Simulation summary

Within r2SCAN meta-GGA, monazite-type SrSeO4 (remark: without LO-TO splitting) is found to have a highest zone-center phonon of 907 cm-1. rosiaite-type PbSb2O6 was studied in r2SCAN meta-GGA, where its calculated least direct gap equals 3.00 eV and its calculated band gap with spin-orbit coupling equals 2.50 eV. When it is measured, the optical gap is 3.54 eV (taking the edge as indirect, at an unstated temperature, by diffuse reflectance, on a powder). Within r²SCAN+rVV10, AgIn3Sb2Te2 (No. 115) is found to have a mean on site force constant (Ag) of 52 N/m, a mean on site force constant (In) of 110 N/m, a mean on site force constant (Sb) of 134 N/m and a mean on site force constant (Te) of 103 N/m. Within r2SCAN meta-GGA, TiZnGaAl (Pmmm) is found to have a highest phonon energy of 44 meV.